Calculated properties

| Formula | Space group | Functional | Remark | Result | measured |
|---|---|---|---|---|---|
| Nb2Mo4IrPt | Pmmm | r2SCAN | - | lattice constant a 5.022 Å; lattice constant b 5.029 Å; lattice constant c 5.055 Å; density 12.45 g/cm³; mean distance to the nearest neighbour 2.565 Å | - |
| tetragonal Al3 Pd1 Pt2 | P4/mmm | HSE06 | without LO-TO splitting | top optical phonon 322 cm⁻¹ | - |
| wolframite-type magnesium tungstate | - | HSE06+BSE | - | binding energy of the lowest direct exciton 1.045 eV; energy of the lowest bright exciton 4.047 eV; refractive index at 589 nm with excitons 2.208 | refractive index = 2.2027 (at 633 nm, greatest principal value, prism coupler) |
| Al2B2N2SbAs | Cm | HISS | doubtful | calculated smallest direct gap 0.462 eV | - |